rev-vdW-DF2 predicts that CoB [Pnma] has a volume per atom of 7.7 Å^3/atom. As measured, it has a volume of 7.86 Å³/atom (diffraction).